{"formula": "TaSe2", "case": "sheet", "xc": "CHGNet 0.3.0 (machine-learned potential)", "in-plane ⟨Y2D⟩ [N/m]": 33.33}
{"formula": "ordered InP0.5As0.5", "sg": "No. 6", "xc": "GGA-PBEsol", "cell length a [Å]": 7.312, "lattice constant b [Å]": 4.225, "cell length c [Å]": 10.34, "crystal density [g/cm^3]": 5.232, "nearest-neighbor distance averaged over all atoms [Å]": 2.572}
{"formula": "PtNi4Si10", "sg": "No. 71", "xc": "GGA-PBEsol", "electronic density of states near the Fermi level (within about 0.4 eV) [states/eV per atom]": 0.286}
{"formula": "Sr2ZrHfO6", "sg": "Fm-3m", "xc": "GGA-PBEsol", "V/N [Å^3/atom]": 14.0}
{"formula": "Zr2Ti4NbN7", "sg": "No. 166", "case": "+0.5% biaxial strain in the (0001) plane", "xc": "LDA", "calculated band gap [eV]": 0.00}
{"formula": "ZrSiO4", "sg": "No. 65", "xc": "MACE-MPA-0 (machine-learned potential)", "V/N [Å^3/atom]": 10.5, "expt.": "ZrSiO4 (I41/amd): volume = 10.88 Å³/atom (diffraction)"}
{"formula": "SnMoS2Se2", "case": "sheet", "xc": "r²SCAN", "nearest-neighbor distance averaged over all atoms [Å]": 2.486, "geometric thickness (center to center of the outermost atoms) [Å]": 3.107, "cell length a [Å]": 3.566, "lattice constant b [Å]": 6.556, "average nearest-neighbor distance at the 6-coordinate Mo site [Å]": 2.514}
{"formula": "CdF2", "sg": "No. 136", "xc": "PW91", "electron effective mass m* [m0]": 0.43, "expt.": "CdF2 (Fm-3m): electron mass = 0.4 m_e"}
{"formula": "GaAlPSb", "sg": "Pmm2", "case": "+2% biaxial strain in the (010) plane, other dimensions held", "xc": "GGA-PBEsol", "remark": "without LO-TO splitting", "highest optical phonon frequency at Γ [cm^-1]": 377}
{"formula": "CoNi3Ge4", "sg": "Pm", "xc": "LDA", "electronic density of states near the Fermi level (within about 0.2 eV) [states/eV per atom]": 0.333}
{"formula": "Sc2S2Se", "sg": "No. 119", "case": "at 1.5 GPa", "xc": "LDA", "V/N [Å^3/atom]": 22.4}
{"formula": "GeSc2S2Te2", "sg": "No. 119", "case": "on the lattice of GeAs2S2Te2", "xc": "GGA-PBE", "calculated band gap [eV]": 0.22}
{"formula": "MnFe3", "sg": "No. 65", "xc": "GGA-PBE", "electronic density of states near the Fermi level (within about 0.2 eV) [states/eV per atom]": 1.028, "Fermi velocity averaged over the Fermi surface [10⁵ m/s]": 3.011, "spin polarization around the Fermi energy [%]": 46.04, "maximum spin magnetic moment on a single atom [μB]": 2.297}
{"formula": "Ga5AlN6", "sg": "No. 157", "case": "+1.5% biaxial strain in the (0001) plane", "xc": "HSE06@PBE", "calculated Eg^dir [eV]": 3.368}
{"formula": "Pt8Bi2Te", "sg": "P4/mmm", "case": "at 3 GPa", "xc": "PET-OMAD-S (machine-learned potential)", "V/N [Å^3/atom]": 17.8}
{"formula": "ordered PdNiGe0.5Si1.5", "sg": "No. 6", "case": "+1% biaxial strain in the (001) plane, other dimensions held", "xc": "BLYP", "electronic density of states near the Fermi level (within about 0.2 eV) [states/eV per atom]": 0.322}
{"formula": "Sn3ZnO4", "sg": "No. 160", "case": "at 2 GPa", "xc": "rev-vdW-DF2", "directionally averaged hole effective mass (harmonic mean) [m0]": 1.302}
{"formula": "CaZn2", "sg": "No. 74", "case": "at 3 GPa", "xc": "WC", "electronic density of states near the Fermi level (within about 0.2 eV) [states/eV per atom]": 0.504}
{"formula": "TlCu7O4", "sg": "No. 10", "xc": "MACE-MPA-0+D3(BJ) (machine-learned potential)", "bulk modulus K [GPa]": 72}
{"formula": "Sr2LaFeO6", "sg": "No. 148", "xc": "GGA-PBE", "remark": "doubtful", "directionally averaged hole effective mass (harmonic mean) [m0]": 2.308}
{"formula": "WMo2Si6", "sg": "No. 21", "case": "-0.5% biaxial strain in the (010) plane", "xc": "GGA-PBEsol", "d_max from Si to its first coordination shell [Å]": 2.667, "strain perpendicular to the (010) plane [%]": 0.252}
{"formula": "YFeGeO5", "sg": "No. 1", "xc": "PBE+U", "total magnetic moment per atom [μ_B/atom]": 0.21}
{"formula": "Ir2PtNiSi4", "sg": "Pm", "xc": "LDA", "electronic density of states near the Fermi level (within about 0.2 eV) [states/eV per atom]": 0.238}
{"formula": "TaNbO5", "sg": "No. 25", "case": "+0.5% uniaxial strain along [001]", "xc": "BLYP", "calculated Eg^dir [eV]": 2.180}